Ba4Gd2Co2O11 (space group C2) by r²SCAN => mean atomic volume 16.8 A^3/atom
Cs3Sn2I2Cl5 (space group I4/mmm) by HSE => mean atomic volume 40.0 A^3/atom
LiBe3BO5 (space group P1) by GGA-PBEsol => mean atomic volume 7.0 A^3/atom
RbIn2SbO6 (space group P1) by r²SCAN => mean atomic volume 18.2 A^3/atom
Li7VN4 (space group P-43m) by r²SCAN => mean atomic volume 9.1 A^3/atom; vs measured: Li7VN4 (P42/nmc): volume = 9.29 Å³/atom (diffraction)
NbTeBr3 (space group P2/c) by r2SCAN+D4 => mean atomic volume 30.6 A^3/atom
PbGeTeS (space group P21/m) by GGA-PBE => mean atomic volume 27.8 A^3/atom
LaCoO3 (space group P-1) by r2SCAN+U => mean atomic volume 11.5 A^3/atom; vs measured: LaCoO3 (Pm-3m): volume = 11.15 Å³/atom (diffraction)
MnWI5 (space group C2/m) by r2SCAN+U+rVV10 => mean atomic volume 38.1 A^3/atom
LiPdCrF6 (space group P-31c) by r2SCAN+U => mean atomic volume 11.4 A^3/atom
LiFeSi2O6 (space group C2/c) by HSE => mean atomic volume 10.5 A^3/atom; vs measured: volume = 10.39 Å³/atom (diffraction)
B2 SrCd by r²SCAN => mean atomic volume 33.0 A^3/atom; vs measured: volume = 32.07 Å³/atom (diffraction)
Fe3Co2Ga (space group P-3m1) by r²SCAN => mean atomic volume 11.6 A^3/atom
NdMg2Si2 (space group P4/mmm) by GGA-PBE => mean atomic volume 21.1 A^3/atom
Li7CuO3(O2)4 (space group Cm) by GGA-PBE => mean atomic volume 9.8 A^3/atom
Cs3Cl2 (space group R-3m) by optB86b-vdW => mean atomic volume 52.9 A^3/atom
NaMgSb (space group P4/nmm) by HSEsol => mean atomic volume 27.0 A^3/atom; vs measured: volume = 27.57 Å³/atom (diffraction)
Sc2Pt4InAl (space group P4/mmm) by GGA-PBE => mean atomic volume 17.1 A^3/atom
Sr3BrCl5 (space group P3m1) by HSE => mean atomic volume 29.6 A^3/atom
NaCu6As3 (space group P31m) by r²SCAN => mean atomic volume 17.6 A^3/atom
NaAlSiO4 (space group R3), spin-unpolarized by r2SCAN+U => mean atomic volume 13.3 A^3/atom; vs measured: NaAlSiO4 (P32): volume = 13.44 Å³/atom (300 K, diffraction)
Ca2Al2O5 (space group Pbam) by r²SCAN => mean atomic volume 10.9 A^3/atom
CuCr3V2S8 (space group Cm) by r²SCAN => mean atomic volume 17.0 A^3/atom
Li2PbTiO4 (space group I-42m) by r²SCAN => mean atomic volume 12.4 A^3/atom
SrLu2O4 (space group Pnma) by r2SCANh => mean atomic volume 13.9 A^3/atom
SrCeN2 (space group R-3m) by r²SCAN => mean atomic volume 17.6 A^3/atom
K2Fe(SO4)F2 (space group P-1) by r2SCAN+U => mean atomic volume 16.1 A^3/atom
TiNbSi (space group P-62m) by r²SCAN => mean atomic volume 16.2 A^3/atom
La2Ti3O9 (space group P-3m1) by r²SCAN => mean atomic volume 12.5 A^3/atom
Li2PdO2 (space group Immm) by r2SCANh => mean atomic volume 10.2 A^3/atom; vs measured: volume = 10.41 Å³/atom (diffraction)
PbHfO3 (space group Pnma) by r2SCAN+rVV10 => mean atomic volume 14.4 A^3/atom; vs measured: PbHfO3 (Pbam): volume = 13.97 Å³/atom (diffraction)
orthorhombic NdCoO3 (space group Pnma) by GGA-PBE => mean atomic volume 11.1 A^3/atom; vs measured: NdCoO3 (Pm-3m): volume = 10.72 Å³/atom (diffraction)